{"formula": "Fe4RhPt", "sg": "Cmmm", "xc": "r²SCAN", "net magnetization [T]": 2.02, "spin polarization at the Fermi level [%]": -68}
{"formula": "Y3Ni2PdIn3", "sg": "P-62m", "xc": "r²SCAN", "zz component of the Pd electric-field-gradient tensor in its principal axis system [×10²¹ V/m²]": 4.15, "Pd-site field-gradient asymmetry parameter": 0.00, "magnitude of C_Q(Pd) [MHz]": 66.2, "max. NQR freq. (Pd) [MHz]": 19.9, "zz component of the In electric-field-gradient tensor in its principal axis system [×10²¹ V/m²]": -7.05, "In-site field-gradient asymmetry parameter": 0.35}
{"formula": "C4H7CdN3O6S", "sg": "P-1", "xc": "r²SCAN+rVV10", "volume per atom [Å³ per atom]": 10.3, "measured": "volume 10.89 Å³/atom (298 K, diffraction)"}
{"formula": "Nb3WTe7Se", "sg": "R3m", "xc": "r²SCAN+rVV10", "calculated band gap including spin-orbit coupling [eV]": 0.00}
{"formula": "CuNi3S8", "sg": "R-3", "xc": "r²SCAN", "net magnetization [Bohr magnetons per atom]": 0.13}
{"formula": "FeAu8", "sg": "I4/mmm", "xc": "r²SCAN", "d(log moment)/d(log volume)": 0.26, "inverse volume compressibility [GPa]": 149}
{"formula": "LaMo(PO4)2", "sg": "P-3m1", "xc": "r²SCAN+U", "electron effective mass in the ab plane [m₀]": 20, "electron effective mass along c [m₀]": 44}
{"formula": "Na5Ce3Se8", "sg": "R-3m", "xc": "r²SCAN+rVV10", "magnetic moment on the cerium atom [Bohr magnetons]": 0.42}
{"formula": "ordered Ag3In0.8Ga0.2", "sg": "P4/mmm", "xc": "r²SCAN", "E_form [eV/atom]": -0.03}
{"formula": "BaGeSe2", "sg": "C2/c", "xc": "r²SCAN + SOC", "valence-band spin splitting [meV]": 0.00, "spin-splitting parameter α of the valence band [eV Å]": 0.00, "SOC-induced conduction-band spin splitting [meV]": 0.00, "spin-splitting coefficient α for conduction electrons [eV Å]": 0.00}
{"formula": "Zn2V2O7", "sg": "P-1", "xc": "r²SCAN", "stiffness coefficient c44 [GPa]": 38.0, "stiffness coefficient c55 [GPa]": 35.1, "stiffness coefficient c66 [GPa]": 39.3, "stiffness coefficient c14 [GPa]": -0.8, "stiffness coefficient c15 [GPa]": -13.6, "stiffness coefficient c16 [GPa]": 16.5}
{"formula": "LaTa3O9", "sg": "Pnma", "xc": "r²SCAN shifted to the HSE06 gap", "refractive index n_a at 589 nm": 2.20, "refractive index along the b axis at 589 nm": 2.30, "refractive index along the c axis at 589 nm": 2.19}